First-principles data

cubic PdCo (space group #221) (on the lattice of CoNi) was studied in mBEEF, where its electronic DOS in a window of about ±0.2 eV centered on the Fermi energy equals 0.697 states/eV per atom, its avg. Fermi velocity v_F equals 5.028 10⁵ m/s, its spin polarisation near the Fermi level equals -77.86 % and its maximum local spin moment equals 2.036 μ_B. In experiments on unstrained PdCo (alloy, Fm-3m), the ordered moment is 2 μB (for Co, neutron diffuse scattering).

rhombohedral Ni₂Pd₃Co₂ (space group #160) was studied in DFT-PBEsol, where its heat of formation equals 0.09 eV atom⁻¹.

La2CdPtO6 (space group R-3) (+2.4% uniaxial strain along [1-100]) was studied in DFT-PBEsol, where its cell volume per atom equals 13.6 Å³/atom.

Na2MgSnCl6 (space group R3) was studied in DFT-PBEsol (remark: without LO-TO splitting), where its highest Γ-point phonon frequency equals 249 cm-1.

tetragonal PbNi₅As (space group #123) was studied in DFT-r2SCAN, where its computed electronic band gap equals 0.00 eV.

tetragonal osmium(VIII) oxide (OsO₄) (space group #121) (at 4 GPa) was studied in rev-vdW-DF2 (remark: doubtful: the result may have an error that comes from the set-up or the analysis), where its electron effective mass m* equals 1.55 m0.

Within TM, Mn3Pt (space group Pm-3n) (spins parallel) is found to have an electronic DOS in a window of about ±0.2 eV centered on the Fermi energy of 1.728 states/eV per atom, a spin polarisation near the Fermi level of 44.33 % and a maximum local spin moment of 1.410 μ_B. In the lab, Mn3Pt (phase not stated) shows an ordered moment of 3 μB (for Mn, 77 K, atomically ordered).

HfZnBi (space group I4/mmm) (+1.5% shear strain between [110] and [001]) was studied in DFT-PBEsol, where its electronic DOS in a window of about ±0.2 eV centered on the Fermi energy equals 0.449 states/eV per atom, its strain energy equals 0.569 meV atom⁻¹ and its τ equals 0.555 GPa.

orthorhombic RuCrTe (space group #63) (at 4 GPa) was studied in rVV10, where its cell volume per atom equals 19.2 Å³/atom.

YGaO3 (space group R3c) was studied in v2-sregTM, where its electron effective mass m* equals 0.45 m0.

Within PET-MAD-S 1.6 (machine-learned potential), monoclinic VTi₂ZrC₄ (space group #12) is found to have a lowest optical phonon frequency at Γ (imaginary shown as negative) of 144.7 cm-1.

tetragonal CdPd₂Y₃ (space group #123) was studied in DFT-PBEsol, where its heat of formation equals -0.70 eV atom⁻¹.